Calculated properties

Task: estimate the DFT-PBEsol result for Ba3ZrTi2O9 (P4mm) (+3% uniaxial strain along [100], other dimensions held).
Answer: nearest-neighbor distance averaged over all atoms 2.162 Å, minimum first-shell coordination distance d_min of O 1.869 Å and maximum first-shell bond length around oxygen 2.094 Å

Task: estimate the MACE-MPA-0 (machine-learned potential) result for bct indium (remark: doubtful).
Answer: atomic volume 27.2 Å^3/atom
When it is measured, the volume is 26.02 Å³/atom (diffraction).

Q: What does DFT-PBE give for MgMnS2 (#115)?
A: The isotropic shear modulus μ (Hill approximation) is 18.60 GPa, the VRH Young's modulus is 50.19 GPa, the frequency of the highest optical mode at Γ in the computed cell is 338.4 1/cm, the largest on-site spin moment is 3.935 μ_B, the isotropic Poisson ratio (VRH) is 0.349 and the aggregate compressional wave velocity V_P is 5.439 km s⁻¹.

Q: What does DFT (r2SCAN) give for Cd3Sc2SiO8 (Cm)?
A: The average electron effective mass is 0.34 m0.

Task: estimate the HSE06@PBE result for AlGe2TaO6 (#225) (external pressure of 7.5 GPa).
Answer: calculated bandgap energy 3.16 eV

Q: What does DFT-PBE give for KSrHfBiO6 (#216)?
A: The calculated minimum direct band gap is 1.327 eV.

Q: What does hybrid DFT (HSE06) give for a sheet of BiSbTe3?
A: The calculated minimum direct band gap is 1.420 eV.

Task: estimate the DFT-PBE result for TaVN2 (#25) (-2% strain applied along the [100] axis).
Answer: electronic density of states near the Fermi level (within about 0.2 eV) 0.108 states/eV per atom, elastic strain energy 10.10 meV/atom and σ (uniaxial, tension positive) -16.55 GPa

Task: estimate the DFT-PBE result for IrCoAl2 (#123) (+2% axial strain along [110] at fixed cross-section).
Answer: magnetic moment per atom 0.07 μB per atom

Task: estimate the DFT (r2SCAN) result for Al4TeSe2S (#156).
Answer: directionally averaged hole effective mass (harmonic mean) 0.319 m0

Q: What does PET-OMat-S (machine-learned potential) give for MnP-type iron monophosphide (#62) ((001)-plane biaxial strain: -1%)?
A: The atomic volume is 11.2 Å^3/atom.
Experimentally, unstrained FeP (Pnma) has a volume of 11.80 Å³/atom (diffraction).

Task: estimate the HSE06@PBE result for a sheet of ordered MoTe1.5S0.5 (ε_biax = +1.2% in plane).
Answer: calculated minimum direct band gap 1.415 eV

Task: estimate the PBE+D3(BJ) result for SnPtTe4 (C2/m).
Answer: mean bond length between the Te site and its 3 nearest neighbours 2.852 Å

Q: What does PBEsol+U give for Ba2TiPbO6 (P4mm) (remark: doubtful)?
A: The directionally averaged hole effective mass (harmonic mean) is 1.153 m0.

Task: estimate the DFT-PBEsol result for Ag2PbAsI (P3m1) (-0.75% biaxial strain in the (0001) plane).
Answer: elastic strain energy 0.633 meV/atom and mean in-plane stress σ_∥ (positive = tensile) -0.499 GPa

Q: What does DFT-PBE give for wurtzite gallium nitride (#186) ((0001)-plane biaxial strain: +0.5%)?
A: The atomic volume is 12.0 Å^3/atom.
Measurements on unstrained GaN (P63mc) find a volume of 11.52 Å³/atom (diffraction).

Task: estimate the PET-OMat-S (machine-learned potential) result for YCoO3 (R-3c) (remark: without LO-TO splitting).
Answer: maximum zone-center phonon frequency (no LO-TO splitting) 627 1/cm

Q: What does DFT (r2SCAN) give for CdHg2ZnTe4 (#25) (+2.4% axial strain along [001] at fixed cross-section)?
A: The elastic strain energy is 3.061 meV/atom and the σ (uniaxial, tension positive) is 1.275 GPa.

Q: What does GFN1-xTB (tight binding) give for Ga8As7P (P3m1) (-2.4% biaxial strain in the (0001) plane)?
A: The elastic strain energy is 11.49 meV/atom and the mean in-plane stress σ_∥ (positive = tensile) is -3.396 GPa.

Q: What does MACE-MPA-0 (machine-learned potential) give for Cd2HgZn3Te6 (#156) (P3m1 site ordering, fraction of unlike pairs = 40%)?
A: The atomic volume is 33.3 Å^3/atom.

Task: estimate the DFT (r2SCAN) result for Mg6Zn2GaN (#123) (remark: without LO-TO splitting).
Answer: maximum zone-center phonon frequency (no LO-TO splitting) 658 1/cm

Q: What does DFT (LDA) give for BaCu3O4 (#65) ((001)-plane biaxial strain: +2%)?
A: The length of lattice vector a is 5.528 Å, the b lattice parameter is 11.06 Å, the c-axis length is 3.768 Å, the mass density is 5.648 g/cm3, the nearest-neighbor distance averaged over all atoms is 2.020 Å and the minimum first-shell coordination distance d_min of O is 1.902 Å.
Experimentally, BaCu3O4 (Cmmm) has a = 5.5, b = 10.98 Å (X-ray diffraction, on the paper's own axes).

Q: What does PET-OMat-S (machine-learned potential) give for Cs3BiSbBr9 (#156)?
A: The formation energy is -1.38 eV/atom.

Q: What does PET-MAD-S 1.6 (machine-learned potential) give for Sc5Al3N8 (P3m1)?
A: The isotropic shear modulus μ (Hill approximation) is 80.28 GPa, the VRH Young's modulus is 207.6 GPa, the energy relative to the P-6m2 ordering with 75% unlike pairs is -24.34 meV/atom, the isotropic Poisson ratio (VRH) is 0.293, the aggregate compressional wave velocity V_P is 8.745 km s⁻¹ and the polycrystalline transverse sound velocity is 4.735 km s⁻¹.